Computed values

crystal	symmetry	system	method	remark	volume [Å³ per atom]	lab value
Al$_8$CuPt$_3$Ru$_4$	I4/mmm, tetragonal	-	r2SCAN	-	13.5	-
Fe$_2$MnPd	Fm$\bar{3}$m, cubic	under 10 GPa	r2SCAN	doubtful	12.6	-
Sc2O3	P63mc	at 12 GPa	PBEsol	-	10.6	Sc2O3 (Ia-3) at ambient pressure: volume = 11.96 Å³/atom (diffraction)
Al$_6$CuRu$_2$	C2/c, monoclinic	-1.5% axial strain in the [010] direction	r2SCAN+D3(BJ)	-	16.2	-
C$_3$HfSiTi$_3$	R3m, rhombohedral	+1% axial strain in the [0001] direction	PET-OMAD-S (machine-learned potential)	-	12.1	-
Mg3ZnO4	Pmmm	-1% biaxial strain in the (100) plane	PET-OMat-S+D3(BJ) (machine-learned potential)	-	9.4	-
Cd$_6$PbS$_3$Te$_4$	R3m, rhombohedral	-	PET-MAD-S 1.6 (machine-learned potential)	-	31.9	-
CaPd3Si2	P6/mmm	-	r2SCAN	-	17.1	-
RbUO3	Pm-3m	-	r2SCANh	-	16.1	volume = 16.15 Å³/atom (diffraction)
GaNiU	P$\bar{6}$2m, hexagonal	-	HSE06	doubtful: it relaxed to a cell whose proportions differ from the given one's by over 8%	17.6	volume = 17.32 Å³/atom (diffraction)
GaO$_3$Y	R3c, rhombohedral	-	r2SCAN	-	11.3	-
MgO$_3$Sn$_2$	C2/m, monoclinic	biaxially strained by -2% in the (001) plane	HSE06+D3	-	16.1	-
PtAg3	P63/mmc	started as P63/mmc	HSE06	-	18.6	-
AuCsSe$_2$	P4/mbm, tetragonal	under 1.5 GPa	MACE-MPA-0+D3(BJ) (machine-learned potential)	-	30.4	-
Bi3InTe6	R3m	-	r2SCAN+D3(BJ)	-	34.0	-
AuCuNiSn$_2$	P3m1, trigonal	-	AM05	-	17.3	-
Ga$_2$GeNi$_{12}$Ta	I4/mmm, tetragonal	biaxially strained by -4.5% in the (001) plane	PBEsol	-	10.8	-
Li$_8$Si	I4/mmm, tetragonal	-	PET-OMAD-S (machine-learned potential)	-	17.2	-
C$_4$H$_8$N$_2$O$_2$Se	P$\bar{1}$, triclinic	-1.5% axial strain in the [010] direction	HSE06+D3	-	9.8	-
V$_5$W$_4$	P$\bar{3}$m1, trigonal	-	r2SCAN	-	14.4	-
CSiTiW	R3m, rhombohedral	-	PET-MAD-S 1.6 (machine-learned potential)	-	12.9	-
Ni$_2$Sc$_2$Zn	Immm, orthorhombic	under 2 GPa	PBEsol	-	15.1	-
BaCoF$_6$	R$\bar{3}$m, rhombohedral	-	HSE06	-	14.3	-
ThSi2-type BaGe$_2$	-	-	LDA	-	26.5	volume = 27.76 Å³/atom (diffraction)